DFT results

Crystal & Space group & System & Theory & Remark & Result & experiment \\
\hline
AlCo & P-6m2 & (11-20) face, 6.8 Å thick & MEAM (force field) & - & surface energy per unit area 2.0 J/m2 & - \\
TiGeO4 & I41md & - & DFT (LDA) & - & volume per atom 10 Å³/atom & - \\
sulvanite-type Cu3TaS4 & P-43m & - & PBE0 & - & calculated bandgap energy 3.8 eV & band gap = 2.75 eV (powder, optical measurement) \\
Al2LuScO6 & P-3m1 & substitutional N on the O site (N_O) (site 1 of 3), site fraction 1/18 & SevenNet-0 (machine-learned potential) & - & substitution energy 5.2 eV & - \\
CdBe3S3Se & R3m & - & DFT (PBEsol) & - & heat of formation -0.8 eV atom⁻¹ & - \\
rock-salt LiCl & - & (110) face, 3.6 Å thick & DFT (PBE) & - & EA 1.8 eV & - \\
Mn3CdTe4 & P-3m1 & - & PET-OMat-S (machine-learned potential) & not the ground state; without LO-TO splitting & highest optical phonon frequency at Γ 147 cm-1 & - \\
PtPdSTe & Pmm2 & - & DFT (PBEsol) & - & K_0 98 GPa & - \\
hexagonal NiSe & P63/mmc & - & DFT (PBE) & doubtful: it includes the strain energy of another functional's geometry & heat of formation -0.2 eV atom⁻¹ & NiSe (phase not stated): formation enthalpy = -74.9 kJ/mol (298 K) \\
AgNaClBr & R3m & (11-20) face, 6.1 Å thick & DFT (LDA) & doubtful: it includes the strain energy of another functional's geometry & surface energy per unit area 0.4 J/m2 & - \\
GaIn2AsSb2 & Imm2 & (010) face, 5.7 Å thick & DFT (PBEsol) & - & surface energy per unit area 0.3 J/m2 & - \\
ZnMgSe2 & R3m & (11-20) face, 6.2 Å thick & DFT (PBE) & - & EA 3.6 eV & - \\
La4Te3SO4 & Cm & - & MACE-MPA-0 (machine-learned potential) & - & K_0 73 GPa & - \\
α-Ti & - & - & DFT (PBE) & - & density of electronic states g(E) within roughly 0.2 eV on either side of the Fermi level 1.093 states/eV per atom; average electron speed at the Fermi level 2.707 10⁵ m/s & - \\
2H-SnS2 & P-3m1 & sheet, 4 layers & r2SCAN+rVV10 & - & EA 5.2 eV & SnS2 (P-3m1): electron affinity = 4.24 eV \\
Al2Cu2Ag & R3m & - & DFT (PBE) & - & a-axis lattice constant 2.828 Å; unit-cell parameter c 31.84 Å & - \\